PaPuO6 (I4/m)
functional: r2SCAN meta-GGA
mean atomic volume: 18.0 Å³/atom

Nb2RhGa (No. 47)
functional: r2SCAN meta-GGA
mean atomic volume: 15.8 Å³/atom

CaMg2Zn2Sn2 (R-3m)
functional: r2SCAN meta-GGA
mean atomic volume: 22.5 Å³/atom

V2MnRh3 (No. 65)
functional: r2SCAN meta-GGA
mean atomic volume: 13.6 Å³/atom

NbNi4Al3 (No. 166)
functional: r2SCAN meta-GGA
mean atomic volume: 12.5 Å³/atom

V2Si (No. 62)
functional: r2SCAN meta-GGA
mean atomic volume: 13.3 Å³/atom

Ag2AuSnTe4 (I-42m)
functional: r2SCAN+rVV10
mean atomic volume: 31.8 Å³/atom

YAl8 (No. 139)
functional: r2SCAN meta-GGA
mean atomic volume: 17.8 Å³/atom

Y2NiCu2 (No. 12)
functional: r2SCAN meta-GGA
mean atomic volume: 19.0 Å³/atom

GeIrTe4 (No. 12)
functional: r2SCAN+rVV10
mean atomic volume: 25.8 Å³/atom

Zr2Pt9Ge (No. 123)
functional: r2SCAN meta-GGA
mean atomic volume: 15.9 Å³/atom

Y2ScAl (No. 99)
functional: r2SCAN meta-GGA
mean atomic volume: 26.4 Å³/atom

KSrYCl6 (No. 163)
functional: r2SCAN+rVV10
mean atomic volume: 31.8 Å³/atom

K4MgNp3O12 (No. 229)
functional: r2SCAN+U
mean atomic volume: 14.8 Å³/atom

AuAs (No. 131)
functional: r2SCAN meta-GGA
mean atomic volume: 24.2 Å³/atom

Sr3Pt2In3 (No. 12)
functional: r2SCAN meta-GGA
mean atomic volume: 28.6 Å³/atom

CdRhPuO6 (No. 163)
functional: r2SCAN meta-GGA
mean atomic volume: 12.9 Å³/atom

Ag2MgF5 (No. 60)
functional: r2SCAN meta-GGA
mean atomic volume: 14.2 Å³/atom

Fe2Sb3Se (No. 6)
functional: r2SCAN meta-GGA
mean atomic volume: 20.1 Å³/atom

SrZrCu4Al2 (No. 187)
functional: r2SCAN meta-GGA
mean atomic volume: 17.9 Å³/atom

Ba5Ga (No. 123)
functional: r2SCAN meta-GGA
mean atomic volume: 55.2 Å³/atom

Na2LiCrF6 (No. 14)
functional: r2SCAN+U
mean atomic volume: 10.9 Å³/atom

Fe3Ni12Ga (No. 123)
functional: r2SCAN meta-GGA
mean atomic volume: 10.9 Å³/atom

C12H12Cl3N2Sb (P-1)
functional: r2SCAN+rVV10
mean atomic volume: 11.7 Å³/atom

C7H8N2O4 (No. 2)
functional: r2SCAN+rVV10
mean atomic volume: 9.3 Å³/atom
experiment: volume = 9.98 Å³/atom (294 K, diffraction)

HfTa2C2 (No. 71)
functional: r2SCAN meta-GGA
mean atomic volume: 13.7 Å³/atom

Sc3Zn3Ga (Imm2)
functional: r2SCAN meta-GGA
mean atomic volume: 18.4 Å³/atom

C8H16MnN6O8 (No. 14)
functional: r2SCAN+rVV10
mean atomic volume: 9.7 Å³/atom

Mg5Ag4Ga4 (No. 87)
functional: r2SCAN meta-GGA
mean atomic volume: 18.9 Å³/atom

L21 UAu2In
functional: r2SCAN meta-GGA
mean atomic volume: 21.9 Å³/atom
experiment: volume = 21.15 Å³/atom (diffraction)

AuNp(PO4)2 (No. 2)
functional: r2SCAN meta-GGA
mean atomic volume: 17.4 Å³/atom

CuUSn2S5 (No. 36)
functional: r2SCAN+rVV10
mean atomic volume: 23.4 Å³/atom